formula, symmetry, case, functional, remark, result, observed
cubic Ni4In7Sn, "P-43m, No. 215", -, SCAN, -, formation energy per atom -0.20 eV per atom, -
CoWMo6, C2/m, -, PBEsol, not the ground state, compression modulus 271 GPa, -
perovskite potassium tantalate, -, (110) plane strained biaxially by -0.75%, r²SCAN, -, V/N 12.6 Å³ per atom, "unstrained KTaO3 (Pm-3m): volume = 12.69 Å³/atom (298 K, diffraction)"
PbNb2GaSb2, P-4m2, on the lattice of GeNb2GaSb2, PBEsol, -, lowest Γ-point phonon frequency excluding acoustic modes (imaginary reported as negative) 89.60 1/cm, -
rhombohedral CaMgTe2, "R-3m, No. 166", -, r²SCAN, -, V/N 29.3 Å³ per atom, -
rhombohedral Ta2PtTi3, "R-3m, No. 166", -, PBEsol, -, V/N 16.4 Å³ per atom, -
rhombohedral AsScSeTe2, "R-3m, No. 166", -, r2SCAN+rVV10, -, lowest Γ-point phonon frequency excluding acoustic modes (imaginary reported as negative) 17.31 1/cm, -
rhombohedral CdSiBr6, "R-3, No. 148", -, PBEsol, -, Debye temperature Θ_D from the average sound velocity 189.8 K, -
Rh, R-3m, -, PET-OMat-S (machine-learned potential), -, lowest Γ-point phonon frequency excluding acoustic modes (imaginary reported as negative) 113.2 1/cm, -
orthorhombic Al3GaP2As2, "Amm2, No. 38", "ε_[100] = +1.6%, uniaxial", r2SCAN-L, -, total energy per atom referenced to zero strain 3.058 meV atom⁻¹; uniaxial tensile stress (negative in compression) 1.820 GPa, -
CrWSb4, I422, -, PBEsol+DMFT, -, highest long-lived on-site d-electron moment in the paramagnetic (PM) phase 2.899 Bohr magnetons; maximum instantaneous local moment of a d shell 3.301 Bohr magnetons, -
MgCd4Se3Te2, R3m, -, AM05, -, direction-averaged hole mass m_h (harmonic mean) 0.227 m_0, -
orthorhombic cesium germanium bromide, "Pnma, No. 62", -, HSE06, without LO-TO splitting, top zone-centre optical mode 209 1/cm, "CsGeBr3 (R3m): highest zone-centre phonon = 160 cm⁻¹ (powder, unpolarised Raman)"
B2 RuGa, Pm-3m, -, LDA, -, V/N 13.1 Å³ per atom, volume = 13.64 Å³/atom (diffraction)
tetragonal SrIrNiP2, "I-4m2, No. 119", -, PBEsol, without LO-TO splitting, top zone-centre optical mode 364 1/cm, -
Sr3V2O8, R-3m, -, LDA, -, "calculated direct gap E_g,dir 3.776 eV", "optical gap = 3.75 eV (powder, diffuse reflectance edge)"
rhombohedral lanthanum yttrium oxide, "R-3, No. 148", -, r²SCAN, -, G_Hill 49.32 GPa; aggregate Young's modulus Y (VRH) 130.9 GPa; stiffness matrix element C11 231.6 GPa; stiffness matrix element C12 124.6 GPa; stiffness matrix element C13 84.38 GPa, -
monoclinic Ba2LaZrO6, "C2/m, No. 12", "ε_[010] = -1.6%, uniaxial", optB86b-vdW, -, DOS near E_F (about ±0.2 eV) 1.053 states/eV per atom, -
tetragonal ordered Sr0.5Ca0.5O, "I41/amd, No. 141", "ε_[110] = -1.5%, uniaxial", TASK, -, calculated energy gap 4.99 eV, -
tetragonal Hf2SnGeO8, "I-4m2, No. 119", -, r²SCAN, -, average electron effective mass 0.45 m_0, -
tetragonal KRbLi2Te2, "P4mm, No. 99", -, r²SCAN, -, mean high-frequency relative permittivity 4.093; directionally averaged long-wavelength refractive index 2.023; birefringence Δn (n_e − n_o) -0.069, -
tetragonal Cr2FeCoAl8, "I4/mmm, No. 139", -, HISS, not the ground state; doubtful, V/N 13.4 Å³ per atom, -
trigonal ordered AlAs0.5Sb0.5, "P3m1, No. 156", -, TM, -, average electron effective mass 0.13 m_0, -
rhombohedral strontium hexafluorogermanate, "R-3m, No. 166", -, PBEsol+U, -, compression modulus 62 GPa, -